DFT results

With AM05, we obtain for In5AlAs6 (space group #115) (at 6 GPa) a me* of 0.04 mₑ.

Calculations on HfZrO4 (space group P4/mmm) with RPBE yield a theoretical bandgap of 3.43 eV.

Calculations on LaPt2GeSi (space group #25) with PET-MAD-S 1.6 (machine-learned potential) (remark: without LO-TO splitting) yield a highest phonon wavenumber at q = 0 (without LO–TO splitting) of 302 1/cm.

Calculations on SrHfMn2Ga10 (space group #47) with r²SCAN (remark: doubtful: it includes the strain energy of another functional's geometry) yield an E_form of -0.12 eV/atom.

Calculations on RbPb2PBr2 (space group #187) with PBEsol yield a C33 of 65.50 GPa, a C44 of 20.71 GPa, a VRH Poisson's ratio of 0.305, a polycrystalline longitudinal sound velocity of 2.893 km s⁻¹, an aggregate shear-wave velocity VS of 1.532 km s⁻¹ and a ΘD (elastic) of 161.7 K.

With rSCAN, we obtain for Ni2PdSn (space group #225) a density of states within about 0.2 eV of the Fermi energy of 0.561 states/eV per atom and an average Fermi velocity of 6.026 10⁵ m/s.

With PET-OMat-S (machine-learned potential), we obtain for In2NAs (space group #160) ((0001) biaxial strain, ε = -1%) (remark: without LO-TO splitting) a highest phonon wavenumber at q = 0 (without LO–TO splitting) of 450 1/cm.

Calculations on Au4BN2Cl (space group #123) with PBEsol yield a lowest zone-center optical phonon frequency (negative if imaginary) of -44.74 1/cm.

Calculations on ordered In0.75Ga0.25P (space group #8) ((001) biaxial strain, ε = -0.75%) with PBE yield a me* of 0.06 mₑ.

With r²SCAN, we obtain for Ni (space group Fm-3m) a mean atomic volume of 10.5 A^3/atom. When Ni (Fm-3m) is measured, the volume is 10.94 Å³/atom (diffraction).

Calculations on Mo2NbN3 (space group #174) ([0001] axis strained uniaxially by -0.75%) with revTPSS yield a density of states within about 0.2 eV of the Fermi energy of 0.800 states/eV per atom.

With HSE06@PBE, we obtain for Ga2AlN3 (space group #8) a theoretical bandgap of 3.71 eV. Experimentally, Ga2AlN3 (alloy, P63mc) has a band gap of 4.09 eV (film, photoluminescence peak).

Calculations on antiperovskite La3InN (space group Pm-3m) with optB88-vdW yield a lowest zone-center optical phonon frequency (negative if imaginary) of 79.74 1/cm.

With PBE, we obtain for brookite TiO2 (space group Pbca) (+1.6% biaxial strain in the (010) plane, other dimensions held) (remark: doubtful) a strain energy per atom of 6.524 meV atom⁻¹.

With PBEsol, we obtain for Au3In (space group #187) (remark: doubtful) an average Fermi velocity of 10.23 10⁵ m/s.

Calculations on Ag2Al3 (space group #164) ([0001] axis strained uniaxially by -4.5%) with PET-OMat-S (machine-learned potential) yield a mean atomic volume of 18.0 A^3/atom.